formula & symmetry & case & measured & functional & remark & result \\
\hline
tetragonal KLiAgAsS4 & No. 82 & - & - & r²SCAN+rVV10 & - & modulus of rigidity (G) 16 GPa; Young's modulus 42 GPa \\
triclinic Ag15Ge2P15N32 & No. 1 & - & - & r²SCANh & - & ε∞ 5.48; min. optical phonon freq. (Γ point) 62 1/cm; frequency of the highest optical mode at the Γ point (LO–TO splitting included) 1159 1/cm \\
rhombohedral Cs3BO3 & No. 167 & - & - & DFT (r2SCAN) & - & atomic volume 24.4 Å3/atom \\
ZrVGe & P4/nmm & - & - & DFT (r2SCAN) & - & total magnetic moment per atom 0.00 Bohr magnetons per atom \\
orthorhombic HoCo2In & No. 51 & - & - & DFT (r2SCAN) & 4f moments left out; the magnetic order is undecided & site magnetic moment (max.) 1.89 μ_B; saturation magnetization 0.00 T; magnitude of the spin polarisation P at the Fermi energy 0.00 %; energetic preference for ferromagnetism over the lowest-lying alternative ordering -2 meV per magnetic atom \\
hexagonal AgF & No. 194 & - & AgF (rocksalt, Fm-3m): band gap 2.8 eV (indirect) & hybrid DFT (HSE06) & - & theoretical bandgap energy 1.51 eV \\
rhombohedral Ti4Os5Ge (0001) & No. 166 & - & - & DFT (r2SCAN) & - & surface energy γ 2.74 J/m2 \\
rhombohedral Mg3WO6 & No. 146 & - & - & r²SCAN, an upper bound & - & potential well depth ΔE of the polar state 41.4 meV atom⁻¹; energy barrier for polarization reversal 68.5 meV atom⁻¹ \\
MgAl3SnN5 & I-4 & ion: Cu, by: interstitial, directions: 1 & - & a learned potential (on structures that it relaxed and DFT didn't) & - & Em (Cu_i, lowest-barrier path, MLIP) 2.33 eV \\
trigonal CoZn2 (01-11) & No. 164 & slab: large & - & DFT (r2SCAN) & - & r2SCAN-calculated oxygen adsorption energy ΔE_O 0.16 eV \\
Lu2C & P-3m1 & - & - & r²SCAN+D4 & - & formation energy from the elements -0.45 eV per atom \\
rhombohedral InAl(BO3)2 & No. 148 & - & - & r²SCAN, harmonic & - & r2SCAN frequency of the lowest optical mode at Γ (negative values denote imaginary frequencies) 200 1/cm; ω_max(Γ) (r2SCAN, no LO-TO splitting) 1258 1/cm; softest cell-doubling zone-boundary phonon in r2SCAN (imaginary frequencies given as negative) 124 1/cm; frequency of the leading phonon instability in r²SCAN (negative, 0 if no mode is unstable) 0 1/cm; highest frequency in the r²SCAN phonon dispersion 1422 1/cm; ⟨ωph⟩ (r2SCAN) 571 1/cm \\
cubic LiSr4B3N6 & No. 229 & - & density 3.797 g/cm³ (cubic, X-ray density) & hybrid DFT (HSE06) & - & theoretical direct band gap 4.17 eV; density ρ 3.82 g/cm^3; energy relative to the most stable decomposition products -35 meV atom⁻¹ \\
Cs3W2Si2N8 & Pmm2 & - & - & DFT (r2SCAN) & the magnetic order is undecided & site magnetic moment (max.) 0.25 μ_B; saturation magnetization 0.04 T \\
orthorhombic Ba15EuNi16O32 & No. 25 & - & - & r²SCAN+U & the magnetic order is undecided & total magnetic moment per atom 0.11 Bohr magnetons per atom \\
Sr3BeO4 & Pnma & - & - & r²SCAN+rVV10 & - & formation energy from the elements -3.01 eV per atom \\
trigonal Ba2NiPtO6 & No. 147 & - & - & r²SCAN+U & - & modulus of rigidity (G) 32 GPa; Young's modulus 85 GPa \\
triclinic Cs3CuU4V4O24 & No. 1 & - & - & DFT (r2SCAN) & - & formation energy from the elements -2.82 eV per atom \\
tetragonal Mn5Ga2Si (116) & No. 139 & - & - & DFT (r2SCAN) & - & surface energy γ 1.62 J/m2 \\
wurtzite-stannite Cu2CdGeS4 & No. 31 & - & density 4.6 g/cm³ (orthorhombic, from X-ray cell) & DFT (r2SCAN) & - & density ρ 4.62 g/cm^3; energy relative to the most stable decomposition products -4 meV atom⁻¹; cohesion energy 3.59 eV per atom \\
rhombohedral NaSr3Pb3Cl13 & No. 146 & - & - & DFT (r2SCAN) & - & modulus of rigidity (G) 7 GPa; Young's modulus 19 GPa \\
ScMg5 & P3m1 & pH: 7 & - & a Pourbaix diagram (r²SCAN, with tabulated energies of ions and oxides) & - & Pourbaix decomposition energy at pH 7 and 0 V 4.49 eV per atom; fraction of atoms, not counting oxygen and hydrogen, that pass into solution or the gas phase at pH 7 and a potential of 0 V 83 %; volume ratio of oxygen-containing solid products to the parent phase at pH 7 and 0 V 0.2 \\
Hf2ZrSe6 & P-31m & - & - & the study of doping limits (r²SCAN+rVV10, against HSE06's band edges) & - & n-type doping limit below the conduction band minimum -0.81 eV; p-type doping limit relative to the valence band maximum -0.03 eV \\
tetragonal KBa5(BO3)3Te & No. 140 & hydrogen interstitial (H_{i}) & - & r²SCAN, against HSE06's band edges & - & donor level below the CBM 1.79 eV; acceptor charge transition level referenced to the VBM 0.38 eV; depth of the defect's deepest level from the nearer band edge 0.38 eV; defect formation energy of interstitial hydrogen in the +1 charge state for EF at the top of the valence band 0.98 eV \\